First-principles data

Sr3VSn2O9 (C2/c)
functional: PBE+U
volume per atom: 13 Å³/atom

TiTaRu2 (Fm-3m)
functional: SCAN
remark: doubtful
density of electronic states g(E) within roughly 0.2 eV on either side of the Fermi level: 0.756 states/eV per atom

InBN2 (P-6m2)
functional: rev-vdW-DF2
volume per atom: 17 Å³/atom

ordered HgS0.5Se0.5 (R3m)
functional: PET-OMat-S (machine-learned potential)
volume per atom: 29 Å³/atom

ordered Ge0.25Si0.75 (Fmm2), -1.5% uniaxial strain along [001], other dimensions held
functional: PBEsol
lowest optical phonon frequency at Γ (imaginary shown as negative): 110.3 1/cm

ScGaAlN3 (Imm2)
functional: LDA
volume per atom: 9 Å³/atom

Cu2GaAlO4 (P-3m1), +2% biaxial strain in the (0001) plane
functional: PBEsol
calculated direct band gap: 1.879 eV

MgSc2ZrO6 (P21/c)
functional: PBEsol
volume per atom: 11 Å³/atom

ordered Si0.5Ge0.5 (P3m1), -1% uniaxial strain along [1-100]
functional: PBE
remark: without LO-TO splitting
highest Γ-point phonon frequency: 463 1/cm
expt.: Si0.5Ge0.5 (diamond-type random alloy, Fd-3m): highest zone-centre phonon 490 cm⁻¹ (film, 300 K, Raman scattering)

copper gallium diselenide (P3m1)
functional: PBE
volume per atom: 23 Å³/atom
expt.: CuGaSe2 (I-42d): volume 21.76 Å³/atom (293 K, diffraction)

argutite (germanium dioxide), +0.75% uniaxial strain along [110]
functional: PET-OMat-S (machine-learned potential)
remark: without LO-TO splitting
highest Γ-point phonon frequency: 774 1/cm
expt.: unstrained GeO2 (rutile-type, P42/mnm): highest zone-centre phonon 873 cm⁻¹ (300 K, micro-Raman spectroscopy)

zirconium germanate (I-4m2)
functional: PBE
me*: 0.62 m₀

BePr3PSe4 (P-43m)
functional: r2SCAN
net magnetization: 0.7 μ_B/atom

nickel
functional: r2SCAN
Debye temperature from elastic constants: 511.9 K
expt.: Debye temperature 450 K (fcc)

Ge2BiSbTe5 (P1)
functional: PBEsol
cell length a: 6.046 Å
length of lattice vector b: 7.349 Å
c lattice constant: 7.389 Å
density: 6.755 g/cc
mean nearest-neighbour distance: 2.854 Å

Li3LaPAs (P3m1)
functional: SevenNet-0 (machine-learned potential)
volume per atom: 19 Å³/atom

ZnIn6GeN8 (P3m1), +3.38% shear strain between [1-100] and [0001]
functional: PBE
strain energy Es: 2.736 meV/atom
shearing stress (τ): 1.728 GPa

Pb3BPO3 (P63/mmc)
functional: PBEsol
heat of formation: -1.1 eV atom⁻¹

ordered Mg0.5Zn0.5O (R-3m), -4.5% biaxial strain in the (0001) plane, other dimensions held
functional: PBE
calculated direct band gap: 3.568 eV
expt.: Mg0.5Zn0.5O (alloy, P63mc): band gap 4.5 eV (film)

Cu4SnP4 (P-43m)
functional: PET-MAD-S 1.6 (machine-learned potential)
polycrystalline longitudinal sound velocity: 4.744 km/s
isotropic aggregate VS: 1.949 km/s
Debye temperature from elastic constants: 249.7 K

V3Sb2 (R-3m), -1% biaxial strain in the (0001) plane
functional: r2SCAN
ε⊥ (normal to the (0001) plane): 0.520 %

Sn2Ge2Se3Te (P4/mmm), at 0.5 GPa
functional: r2SCAN
cell length a: 5.894 Å
c lattice constant: 5.954 Å
density: 5.999 g/cc
mean nearest-neighbour distance: 2.947 Å
distance from selenium to the closest atom in its first coordination shell: 2.947 Å
maximum first-shell bond length around selenium: 2.977 Å

ZrSeTe (P63mc), on the lattice of MoSeTe
functional: LDA
density of electronic states g(E) within roughly 0.2 eV on either side of the Fermi level: 0.902 states/eV per atom

SiSn (P3m1)
functional: PW91
Debye temperature from elastic constants: 318.5 K